Computed values

CuZn6 (Fm-3m) was studied in TM, where its density of states within about 0.2 eV of the Fermi level equals 0.305 states/eV per atom.
NbNi₂Si₂ (I4/mmm) was studied in DFT-r2SCAN, where its density of states within about 0.2 eV of the Fermi level equals 0.544 states/eV per atom, its Drude plasma energy (mean over directions) equals 3.641 eV, its Drude plasma energy (in the basal plane) equals 3.304 eV, its Drude plasma energy (along c) equals 4.234 eV, its resistivity times mean free path, ρλ (mean over directions) equals 14.57 10⁻¹⁶ Ω m² and its resistivity times mean free path, ρλ (in the basal plane) equals 16.25 10⁻¹⁶ Ω m².
Within WC, Y₂C (P-3m1) is found to have a density of states within about 0.2 eV of the Fermi level of 1.013 states/eV per atom and a mean Fermi velocity of 2.210 10⁵ m/s.
Within DFT (LDA), Y₂Ir₂Cu (Immm) (-4.5% [010] uniaxial strain) is found to have a density of states within about 0.2 eV of the Fermi level of 0.695 states/eV per atom.
SrRuPb2O6 (R-3) was studied in DFT-r2SCAN, where its density of states within about 0.2 eV of the Fermi level equals 0.215 states/eV per atom, its spin polarisation near the Fermi level equals 99.46 % and its largest spin moment on one atom equals 1.348 μB.
LaZrSi₃ (P6₃/mmc) (at the lattice parameters of LaTaSi₃) was studied in DFT-PBEsol, where its density of states within about 0.2 eV of the Fermi level equals 0.258 states/eV per atom.
ZrTiBSe (R3m) was studied in DFT-r2SCAN, where its density of states within about 0.2 eV of the Fermi level equals 0.463 states/eV per atom, its mean Fermi velocity equals 3.726 10⁵ m/s, its Drude plasma energy (mean over directions) equals 3.435 eV, its Drude plasma energy (in the basal plane) equals 3.964 eV, its Drude plasma energy (along c) equals 1.993 eV and its resistivity times mean free path, ρλ (mean over directions) equals 16.61 10⁻¹⁶ Ω m².
CrB-type NbB (Cmcm) ([001]–[010] shear strain: +4.5%) was studied in r²SCAN+SOC, where its density of states within about 0.2 eV of the Fermi level equals 0.228 states/eV per atom, its mean Fermi velocity equals 6.054 10⁵ m/s, its energy relative to the unstrained cell equals 14.43 meV/atom and its shear stress equals 8.950 GPa.
RuNiAl2 (Fm-3m) was studied in DFT-r2SCAN, where its density of states within about 0.2 eV of the Fermi level equals 0.389 states/eV per atom, its mean Fermi velocity equals 4.408 10⁵ m/s, its shear modulus (Hill average) equals 99.97 GPa, its Young's modulus (Hill average) equals 257.1 GPa, its elastic constant C11 equals 291.5 GPa and its elastic constant C12 equals 154.2 GPa.
In₅Zn (Cmmm) was studied in r²SCAN+SOC, where its density of states within about 0.2 eV of the Fermi level equals 0.439 states/eV per atom.
SrAlF₆ (Fm-3m) ((001) in-plane biaxial strain of +1.2%) was studied in OFR2, where its density of states within about 0.2 eV of the Fermi level equals 1.671 states/eV per atom, its energy relative to the unstrained cell equals 1.862 meV/atom and its mean in-plane stress, positive in tension equals 1.603 GPa.
Within DFT-PBEsol, HfTiNS (P6₃mc) is found to have a density of states within about 0.2 eV of the Fermi level of 0.426 states/eV per atom, a shear modulus (Hill average) of 120.9 GPa, a Young's modulus (Hill average) of 300.2 GPa, an elastic constant C11 of 322.1 GPa, an elastic constant C12 of 103.9 GPa and an elastic constant C13 of 137.1 GPa.
PtIrAl₂ (I-4m2) was studied in DFT-HSE06, where its density of states within about 0.2 eV of the Fermi level equals 0.344 states/eV per atom and its mean Fermi velocity equals 6.507 10⁵ m/s.
Within DFT-PBEsol, SrCaZn (P4/nmm) is found to have a density of states within about 0.2 eV of the Fermi level of 1.186 states/eV per atom.
Within DFT-HSE06, TaNb₃Ti₂C₃ (P3m1) is found to have a density of states within about 0.2 eV of the Fermi level of 0.593 states/eV per atom.
Within r²SCAN-L, HfGe (Fm-3m) is found to have a density of states within about 0.2 eV of the Fermi level of 0.229 states/eV per atom and a mean Fermi velocity of 5.552 10⁵ m/s.
Within vdW-DF2, Pd₃Rh (Pm-3m) (at the lattice parameters of Pd₃Ag) is found to have a density of states within about 0.2 eV of the Fermi level of 2.459 states/eV per atom.
alpha-Ti (P6₃/mmc) (under biaxial strain of +1.5% in the (10-10) plane, other dimensions fixed) was studied in optB86b-vdW, where its density of states within about 0.2 eV of the Fermi level equals 1.191 states/eV per atom, its mean Fermi velocity equals 2.609 10⁵ m/s, its Drude plasma energy (mean over directions) equals 3.778 eV, its resistivity times mean free path, ρλ (mean over directions) equals 11.76 10⁻¹⁶ Ω m², its energy relative to the unstrained cell equals 6.002 meV/atom and its mean in-plane stress, positive in tension equals 3.776 GPa. Measurements on unstrained Ti (P63/mmc) find a plasma energy of 2.52 eV (Drude fit by eye to infrared optical constants).
Within WC, BaIn₂ (Imma) ((001) in-plane biaxial strain of -0.75%) is found to have a density of states within about 0.2 eV of the Fermi level of 0.238 states/eV per atom, an energy relative to the unstrained cell of 0.658 meV/atom and a mean in-plane stress, positive in tension of -0.469 GPa.
YZnGa5 (P4/mmm) was studied in DFT-PBEsol, where its density of states within about 0.2 eV of the Fermi level equals 0.300 states/eV per atom, its shear modulus (Hill average) equals 28.46 GPa, its Young's modulus (Hill average) equals 75.22 GPa, its elastic constant C11 equals 100.9 GPa, its elastic constant C12 equals 45.08 GPa and its elastic constant C13 equals 58.26 GPa.
Al₂GeO (I-42d) was studied in DFT-HSE06, where its density of states within about 0.2 eV of the Fermi level equals 0.034 states/eV per atom.
CaIn₂Ge₂ (P-3m1) was studied in SCAN, where its density of states within about 0.2 eV of the Fermi level equals 0.125 states/eV per atom.
Within DFT-r2SCAN, Hf3Ni2Ga (P4/mmm) is found to have a density of states within about 0.2 eV of the Fermi level of 0.721 states/eV per atom, a Drude plasma energy (mean over directions) of 4.040 eV, a Drude plasma energy (in the basal plane) of 4.217 eV, a Drude plasma energy (along c) of 3.659 eV, a resistivity times mean free path, ρλ (mean over directions) of 12.79 10⁻¹⁶ Ω m² and a resistivity times mean free path, ρλ (in the basal plane) of 11.50 10⁻¹⁶ Ω m².
GaInSSe (R3m) (at the lattice parameters of ScInSSe) was studied in DFT-r2SCAN, where its density of states within about 0.2 eV of the Fermi level equals 0.067 states/eV per atom.
Within DFT-r2SCAN, WMo₂ (P-1) ((010) in-plane biaxial strain of -1.5%) is found to have a density of states within about 0.2 eV of the Fermi level of 0.517 states/eV per atom, an energy relative to the unstrained cell of 11.44 meV/atom and a mean in-plane stress, positive in tension of -7.749 GPa.
Within DFT-PBEsol, LaYCo (Immm) (at 2 gigapascals) (remark: doubtful: the average over energy may be far from the value at the Fermi level itself, and can even change the other way) is found to have a density of states within about 0.2 eV of the Fermi level of 0.918 states/eV per atom.
V₃C₄ (Immm) (at the lattice parameters of V₃B₄) was studied in AM05, where its density of states within about 0.2 eV of the Fermi level equals 0.515 states/eV per atom.
Within DFT-PBEsol, Ru2RhAl3 (Cmmm) is found to have a density of states within about 0.2 eV of the Fermi level of 0.664 states/eV per atom, a Drude plasma energy (mean over directions) of 6.188 eV and a resistivity times mean free path, ρλ (mean over directions) of 8.211 10⁻¹⁶ Ω m².
Within OFR2, ordered Ta₁.₅Nb₀.₅Ni (Fmm2) is found to have a density of states within about 0.2 eV of the Fermi level of 0.998 states/eV per atom.
TiAu5 (Cmmm) (at 10 GPa) was studied in HSEsol, where its density of states within about 0.2 eV of the Fermi level equals 0.341 states/eV per atom, its spin polarisation near the Fermi level equals 7.86 % and its largest spin moment on one atom equals 0.863 μB.
Within optB88-vdW, AuCu2Zn (P4/mmm) is found to have a density of states within about 0.2 eV of the Fermi level of 0.290 states/eV per atom and a mean Fermi velocity of 10.72 10⁵ m/s.
TiCrNiAl (F-43m) (+2.4% [001] uniaxial strain) was studied in WC, where its density of states within about 0.2 eV of the Fermi level equals 1.723 states/eV per atom, its mean Fermi velocity equals 1.322 10⁵ m/s, its spin polarisation near the Fermi level equals -61.37 % and its largest spin moment on one atom equals 1.484 μB.